DFT results

When the (010) face of orthorhombic Ta<sub>2</sub>O<sub>5</sub> (tantalum oxide) [#65] (13.0 Å film) is calculated with MACE-MPA-0 (machine-learned potential), the surface energy per unit area is 0.69 J/m².
When a nanosheet of rhombohedral CrPI [#160] (3 layers) is calculated with rev-vdW-DF2, the average nearest-neighbour interatomic distance is 2.502 angstrom, the thickness between the outermost atoms is 15.38 angstrom and the average layer spacing d<sub>avg</sub> is 6.151 angstrom.
When the (010) face of monoclinic Cs<sub>2</sub>KRbS<sub>6</sub> (cesium potassium rubidium sulfide) [#8] (11.4 Å film) is calculated with DFT (PBEsol), the electron affinity (EA) is 3.03 eV.
We ran MACE-MPA-0 (machine-learned potential) on triclinic SnCdSiGeO<sub>7</sub> [#1] and found that its compression modulus is 134 GPa.
When Se<sub>Sn</sub><sup>0</sup> in orthorhombic ZrSnSe<sub>4</sub> (zirconium tin selenide) [#74] (24-atom cell) is calculated with DFT (PBE), the average DOS within approximately ±0.4 eV of the Fermi level is 0.250 states/eV per atom.
When Tl3Cl2I [P-6m2] is calculated with DFT (PBE), the calculated E<sub>g</sub> is 2.05 eV.
We ran rev-vdW-DF2 on Heusler AlRu<sub>2</sub>Nb(110) surface (8.7 Å film) (remark: doubtful: it includes the strain energy of another functional's geometry) and found that its surface energy per unit area is 2.82 J/m².
We ran DFT (PBEsol) on S<sub>N</sub> in wurtzite InN [#186] (1 in 18) and found that its calculated E<sub>LUMO</sub> − E<sub>HOMO</sub> is 0.000 eV.
When As<sub>S</sub> in tetragonal Na<sub>2</sub>Cs<sub>2</sub>TeS [#99] (1 in 4) is calculated with DFT (PBE), the lattice parameter along the a axis is 5.157 angstrom, the c-axis lattice parameter is 8.355 angstrom, the average bond length at the dopant site (4 nearest neighbors) is 3.095 angstrom and the relative change in volume per atom is 2.424 %.
When V<sub>Se</sub><sup>0</sup> in orthorhombic CdSe (cadmium selenide) [#36] (under -0.8% of biaxial strain in the (11-20) plane, 32-atom cell) is calculated with DFT (PBEsol), the mean outward NN displacement Δr around the defect is -0.338 angstrom and the largest displacement of a host atom is 0.736 angstrom.
We ran DFT (PBE) on orthorhombic ordered Ta<sub>0.5</sub>Nb<sub>0.5</sub>N(100) surface [#44] (7.4 Å film) and found that its average nearest-neighbour interatomic distance is 2.147 angstrom, its height difference between the highest and lowest nuclei in the film is 5.766 angstrom and its minimum nearest-neighbour distance is 2.050 angstrom.
We ran MACE-MPA-0 (machine-learned potential) on L10 NiFe [#123] and found that its average volume per atom is 11.4 Å^3/atom. Experiment gives NiFe (P4/mmm) a volume of 11.49 Å³/atom (diffraction).
We ran rSCAN on C<sub>N</sub> in cubic Ti<sub>12</sub>AlIn<sub>3</sub>N<sub>4</sub> (titanium aluminum indium nitride) [#229] (25% C) and found that its average DOS within approximately ±0.4 eV of the Fermi level is 0.915 states/eV per atom.
We ran PBEsol+D3(BJ) on B3 AlP and found that its calculated E<sub>g</sub> is 1.41 eV. Experimentally, it has a band gap of 2.45 eV (zincblende, 298 K, indirect).
When orthorhombic ordered Co<sub>2</sub>Si<sub>0.5</sub>Ge<sub>0.5</sub> [#26] is calculated with DFT (PBE) (remark: doubtful: it includes the strain energy of another functional's geometry), the heat of formation is -0.22 eV atom⁻¹.
When triclinic Al<sub>4</sub>GaInSc<sub>2</sub>O<sub>12</sub> [#1] is calculated with DFT (PBEsol), the mass per unit volume is 4.301 g/cc, the average nearest-neighbour interatomic distance is 1.827 angstrom, the lattice parameter along the a axis is 6.214 angstrom, the unit-cell edge length b is 6.467 angstrom, the c-axis lattice parameter is 6.595 angstrom and the average distance d<sub>avg</sub> from Ga to the 6 nearest atoms is 2.026 angstrom.